DFT results

ordered GeS0.5Se0.5 in Pmn21, orthorhombic
functional: r2SCAN+rVV10
calculated smallest direct gap: 1.249 eV
experimental value: GeS0.5Se0.5 (alloy, Pnma): smallest direct gap 1.38 eV (polarised absorption and photoreflectance)

Nb4CrMoB4 in P4/m
functional: DFT (r2SCAN)
elastic constant C33: 503.6 GPa
elastic constant C44: 216.3 GPa
Poisson's ratio (Hill average): 0.205
longitudinal speed of sound in a polycrystal: 8.246 km/s
transverse speed of sound in a polycrystal: 5.023 km/s
elastic Debye temperature: 725.1 K

Co2 Cr1 in Cmcm, orthorhombic, (001) biaxial strain, ε = -2%
functional: DFT (PBEsol)
density of states within about 0.2 eV of the Fermi level: 1.095 states/eV per atom
energy relative to the unstrained cell: 16.66 meV/atom
mean in-plane stress, positive in tension: -13.76 GPa

As1 Bi1 La2 in P4/mmm, tetragonal
functional: DFT (r2SCAN)
energy of formation: -1.52 eV/atom

Al1 N1 Y3 in Pm-3m, cubic
functional: DFT (PBEsol)
energy of formation: -1.03 eV/atom

Co4 Ga3 Ge1 in R-3m, rhombohedral
functional: MACE-MPA-0 (machine-learned potential)
lowest optical phonon at the zone centre (negative if imaginary): 105.1 cm⁻¹

ordered Mg0.25Hg0.75S0.5Se0.5 in Fmm2, orthorhombic
functional: DFT (r2SCAN)
volume: 26.9 Å³/atom

Ca1 Co1 H6 Na1 in F-43m, cubic
functional: DFT (PBEsol)
shear modulus (Hill average): 33.22 GPa
Young's modulus (Hill average): 80.68 GPa
elastic constant C11: 91.37 GPa
elastic constant C12: 24.97 GPa
elastic constant C44: 33.23 GPa

La3 O6 Sc2 Y1 in C2/m, monoclinic, uniaxial strain ε = +0.5% along [001]
functional: DFT (r2SCAN)
density of states within about 0.4 eV of the Fermi level: 0.329 states/eV per atom
energy relative to the unstrained cell: 0.212 meV/atom
uniaxial stress, positive in tension: 0.704 GPa

ordered In0.2Al0.8As0.2Sb0.8 in I-4, tetragonal, pressurized to 1 GPa
functional: DFT (PBEsol)
bulk modulus: 59 GPa

Al1 Mg3 Pt4 in I4/mmm, tetragonal
functional: hybrid DFT (HSE06)
calculated band gap: 0.00 eV

Cd3GeS3Te in Amm2, -3% biaxial strain in the (001) plane
functional: HLE17
calculated band gap: 1.61 eV